With DFT-PBEsol, we obtain for Pb2LaNbO6 (Fm-3m) a calculated band gap of 1.57 eV. With PET-OMat-S (machine-learned potential), we obtain for PdCo2 (P-3m1) a formation energy of 0.07 eV/atom. With LAK, we obtain for Pb2ZrSnO6 (I4mm) a formation energy of -2.28 eV/atom. With r2SCAN+rVV10, we obtain for Ba4SrZr5O15 (Cmmm) a calculated band gap of 3.75 eV. With GFN1-xTB (tight binding), we obtain for 24R-carborundum (R3m) (+3% biaxial strain parallel to (0001), zero out-of-plane strain) an electron effective mass of 0.62 m_e. In experiments on unstrained SiC (phase not stated), the electron mass is 0.6 m_e. With PBE+D3(BJ), we obtain for demicheleite-(Cl) (bismuth thiochloride) (P = 6 GPa) a calculated band gap of 1.58 eV. Experimentally, BiSCl (Pnma) at ambient pressure has a band gap of 1.89 eV (experimental value quoted from Springer Materials). With DFT-PBE, we obtain for ZrTaNb4N6 (P3m1) a density of 9.037 g/cm³, a mean distance to the nearest neighbour of 2.235 Å, a lattice constant a of 2.982 Å, a lattice constant c of 17.37 Å and a mean distance from the Zr site to its 6 nearest neighbours of 2.317 Å. With DFT-PBEsol, we obtain for HgZn3S4 (P-4m2) a lowest optical phonon at the zone centre (negative if imaginary) of 32.78 cm⁻¹. With DFT-PBEsol, we obtain for a 2D sheet of InGaSSe a lowest optical phonon at the zone centre (negative if imaginary) of 50.64 cm⁻¹. With DFT-PBE, we obtain for NbNiB2 (Pnma) a magnetic moment of 0.00 μB/atom. Calculations on KSb2 (Fd-3m) with MACE-MPA-0 (machine-learned potential) yield a formation energy of -0.24 eV/atom. With DFT-HSE06, we obtain for hafnyl fluoride (HfOF2) (P4/mmm) (P = 3 GPa) a calculated smallest direct gap of 5.580 eV.